Simulation summary

Task: estimate the PET-OMat-S (machine-learned potential) result for cubic MgVRh$_{2}$ (Fm$\bar{3}$m, no. 225).
Answer: formation energy -0.42 eV per atom

Q: What does r²SCAN+SOC give for monoclinic Ta$_{5}$V$_{3}$N$_{6}$ (C2/m, no. 12)?
A: The density of states within about 0.4 eV of the Fermi level is 0.415 states/eV per atom.

Q: What does PET-OMAD-S (machine-learned potential) give for tetragonal PtPdLiGa (P4mm, no. 99)?
A: The lowest optical phonon at the zone centre (negative if imaginary) is 99.99 cm⁻¹.

Q: What does TPSS give for Nb2V2CN3 (Cmmm)?
A: The density of states within about 0.2 eV of the Fermi level is 0.571 states/eV per atom.

Task: estimate the MACE-MPA-0 (machine-learned potential) result for cubic PtCuGaMg (F$\bar{4}$3m, no. 216).
Answer: bulk modulus 111 GPa

Q: What does HSE06 give for Ti2CoNi2Si4 (P-3m1)?
A: The bulk modulus is 169 GPa.

Q: What does r2SCAN give for monoclinic Ti$_{2}$V$_{2}$Si$_{2}$C (Cm, no. 8) (at 6 GPa)?
A: The volume is 12.8 Å³ per atom.

Task: estimate the SevenNet-l3i5 (machine-learned potential) result for CrP2 (P-6m2).
Answer: volume 13.8 Å³ per atom

Q: What does PBEsol give for monoclinic Zn$_{3}$CdHgSeTe$_{4}$ (Pm, no. 6) (+3% strain along the [010] axis, no transverse cell relaxation)?
A: The energy relative to the unstrained cell is 5.045 meV/atom and the uniaxial stress, positive in tension is 2.019 GPa.

Q: What does PBEsol give for monoclinic MnCoPd$_{2}$Ni$_{2}$ (P2/m, no. 10) (ε_[010] = +0.75%, uniaxial)?
A: The magnetic moment is 1.17 μB per atom.

Task: estimate the WC result for tetragonal FeCoAl$_{2}$ (P4/mmm, no. 123).
Answer: orbital moment of the most magnetic element 0.045 μB

Q: What does r2SCAN give for trigonal HgSbAs (P3m1, no. 156)?
A: The volume is 27.3 Å³ per atom.

Task: estimate the PBEsol result for monoclinic Cu$_{3}$Ag$_{3}$Sn$_{2}$Bi$_{2}$ (Pm, no. 6).
Answer: formation energy 0.08 eV per atom

Q: What does BEEF-vdW give for RhCo3Ag3Cu (P-4m2)?
A: The theoretical band gap is 0.00 eV.

Q: What does PBEsol give for CaPtSe3 (P63/mmc)?
A: The formation energy is -0.69 eV per atom.

Task: estimate the PBEsol+DMFT result for orthorhombic MnB$_{4}$ (manganese tetraboride) (Pnnm, no. 58) (+3% biaxial strain parallel to (100), zero out-of-plane strain).
Answer: largest lasting moment of a d shell in the paramagnet 0.533 μB, largest instantaneous moment of a d shell 1.825 μB and mass enhancement of the quasiparticles 2.159

Q: What does LDA give for trigonal NbW$_{3}$SSe$_{7}$ (P3m1, no. 156)?
A: The density of states within about 0.4 eV of the Fermi level is 0.223 states/eV per atom.

Q: What does PBEsol give for rhombohedral AgNCO (R3m, no. 160) (remark: without LO-TO splitting)?
A: The highest zone-center phonon is 2156 cm⁻¹.

Task: estimate the r2SCAN result for trigonal Co$_{2}$Cu$_{3}$In$_{5}$ (P3m1, no. 156) (at 4 GPa).
Answer: magnetic moment 0.27 μB per atom

Q: What does PBEsol give for tetragonal KNaAl$_{2}$Ge$_{2}$ (P4mm, no. 99) (at 8 GPa)?
A: The change in volume is -15.84 %.

Task: estimate the PBEsol result for Cu2CoS3 (Pmmn).
Answer: formation energy -0.21 eV per atom

Task: estimate the r²SCAN+rVV10 result for monoclinic Nb$_{2}$GaCl$_{6}$ (C2/m, no. 12).
Answer: density of states within about 0.2 eV of the Fermi level 0.088 states/eV per atom

Task: estimate the HSE06 result for cubic ScB$_{3}$N$_{4}$ (P$\bar{4}$3m, no. 215).
Answer: volume 7.7 Å³ per atom

Measurements on C10H8I2N2Pt (C2/c) at ambient pressure find a volume of 13.24 Å³/atom (295 K, diffraction).
Q: What does PET-MAD-S 1.6+D3(BJ) (machine-learned potential) give for monoclinic C$_{10}$H$_{8}$I$_{2}$N$_{2}$Pt (C2/c, no. 15) (at 6 GPa)?
A: The volume is 10.2 Å³ per atom.

Q: What does PET-OMat-S (machine-learned potential) give for Hf3Pb (Pm-3n)?
A: The lowest optical phonon at the zone centre (negative if imaginary) is 49.74 cm⁻¹.

When CrPt (P4/mmm) is measured, the ordered moment is 2.24 μB (for Cr, neutron diffraction).
Task: estimate the r2SCAN result for CrPt (Pmma).
Answer: density of states within about 0.4 eV of the Fermi level 1.006 states/eV per atom and largest spin moment on one atom 3.151 μB

Q: What does PBEsol give for orthorhombic BaGaCuS$_{3}$ (Cmcm, no. 63)?
A: The volume is 20.2 Å³ per atom.

Q: What does rMS-RPBEl give for SiSn (F-43m) (+0.75% biaxial strain in the (111) plane)?
A: The hole mass (harmonic mean over directions) is 0.104 m_e, the energy relative to the unstrained cell is 1.315 meV/atom and the mean in-plane stress, positive in tension is 1.065 GPa.

Task: estimate the PET-OMAD-S (machine-learned potential) result for β-zirconium monosilicide (ε_[100] = +0.75%, uniaxial).
Answer: energy relative to the unstrained cell 0.443 meV/atom and uniaxial stress, positive in tension 1.105 GPa

Q: What does PET-OMat-S (machine-learned potential) give for Rh2Al3 (P-3m1)?
A: The elastic constant C44 is 47.91 GPa, the Poisson's ratio (Hill average) is 0.336, the longitudinal speed of sound in a polycrystal is 5.857 km/s, the transverse speed of sound in a polycrystal is 2.909 km/s and the elastic Debye temperature is 388.9 K.

Q: What does r2SCAN give for trigonal Sc$_{9}$Al$_{3}$SO$_{2}$ (P$\bar{3}$m1, no. 164)?
A: The theoretical band gap is 0.00 eV.

Task: estimate the HSE06+D3 result for triclinic PdSe$_{2}$Br$_{6}$ (P$\bar{1}$, no. 2).
Answer: theoretical band gap 2.45 eV